Calculated properties

1. B3PAsSb in P3m1: GGA-PBE (remark: doubtful: it includes the strain energy of another functional's geometry) formation enthalpy 0.09 eV/atom
2. R8 silicon, +2% biaxial strain in the (0001) plane, other dimensions held: r²SCAN ΔE vs. the undeformed cell 9.829 meV/atom, average in-plane normal stress (+ tensile, − compressive) 4.236 GPa
3. TiO$_2$ (titanium dioxide) in P6$_3$/mmc: GGA-PBEsol volume per atom 24.3 A^3/atom; vs measured: TiO2 (P42/mnm): volume = 10.41 Å³/atom (diffraction)
4. Sr5Co2CrO10 in Cm: PBE+U total magnetic moment per atom 0.22 Bohr magnetons per atom